Simulation summary

We ran GGA-PBEsol on Ag2HgGeTe4 (I-42m) and found that its highest zone-centre vibration of the computed cell is 214.5 cm⁻¹.
We ran GGA-PBEsol on Sr2Cu2CdO2Se2 (I4/mmm) and found that its lowest optical phonon at the zone centre (negative if imaginary) is -45.25 cm⁻¹.
We ran HISS on MgLaAg2Zn2 (P-3m1) and found that its calculated band gap is 0.00 eV.
When ThCr2Si2-type LaCo2Si2 is calculated with r²SCAN, the resistivity at 300 K is 18.9 μΩ cm.
When ordered Sr0.5Ca0.5GeTe0.5S1.5 (Pm) is calculated with LC-ωPBE, the calculated band gap is 5.70 eV.
We ran r²SCAN+SOC on Y2IrSi (Amm2) and found that its calculated band gap is 0.00 eV.
When unstrained RuB2 (Pmmn) is measured, the band gap is 0 eV (a metal, no gap). We ran r²SCAN on orthorhombic ruthenium diboride (+1% biaxial strain in the (010) plane, other dimensions held) and found that its calculated band gap is 0.00 eV.
When Sr4As (Pm-3m) is calculated with HSE, the calculated band gap is 0.00 eV.
We ran HSE on ordered Sc0.25In0.5Al0.25N (Cmmm) (at 3 GPa) and found that its volume is 11.1 Å³/atom.
We ran GW (G₀W₀@HSE06) on Li5CuO4 (C2/m) and found that its calculated band gap is 4.27 eV.
When Ge2Pb5C (Pmm2) is calculated with HISS (remark: doubtful: it relaxed to a cell whose proportions differ from the given one's by over 8%), the elastic Debye temperature is 134.5 K.
We ran rSCAN on CaIr2O6 (P-31m) and found that its density of states within about 0.2 eV of the Fermi level is 0.507 states/eV per atom, its spin polarisation near the Fermi level is -90.68 % and its largest spin moment on one atom is 1.093 μB.
When ordered Mg0.5Hg0.5S (P-4m2) (-3% uniaxial strain along [100], other dimensions held) is calculated with revM06, the calculated band gap is 3.60 eV.
When Ag2AuGaF6 (C2/m) is calculated with GGA-PBEsol (remark: doubtful), the hole mass (harmonic mean over directions) is 2.182 m_e.
When TiSiO4 (Cmmm) is calculated with WC, the hole mass (harmonic mean over directions) is 1.748 m_e.
We ran GGA-PBEsol on HfSnO4 (Pmn21) and found that its calculated smallest direct gap is 1.338 eV.
We ran GGA-PBEsol on TiV2Ru (Immm) and found that its bulk modulus is 214 GPa.
When AlNbO4 (I41md) (+1.5% shear strain between [001] and [100]) is calculated with HSE, the mean distance to the nearest neighbour is 1.887 Å, the shortest distance from Nb to its first shell of neighbours is 1.901 Å and the longest distance from Nb to its first shell of neighbours is 2.073 Å.
When ordered W0.2Mo0.8C (P-6m2) is calculated with optB86b-vdW, the volume is 10.4 Å³/atom.
When Sc2MnNbO7 (Cm) is calculated with PBEsol+DMFT, the largest lasting moment of a d shell in the paramagnet is 3.832 μB and the largest instantaneous moment of a d shell is 3.920 μB.
In experiments on unstrained ZrGeO4 (I41/a), the highest zone-centre phonon is 802 cm⁻¹ (powder, Raman spectroscopy). When ZrGeO4 (I41md) (on the lattice of ZrPbO4) is calculated with r²SCAN (remark: without LO-TO splitting), the highest zone-center phonon is 634 cm-1.
When Rb2Li2ThO4 (C2/m) is calculated with DD-r²SCANH, the calculated smallest direct gap is 5.889 eV.
We ran BEEF-vdW on ordered In0.25Ga0.75P0.75As0.25 (P3m1) and found that its volume is 23.2 Å³/atom.
When HfCu4Pt (F-43m) is calculated with SevenNet-l3i5 (machine-learned potential), the lowest optical phonon at the zone centre (negative if imaginary) is 46.87 cm⁻¹.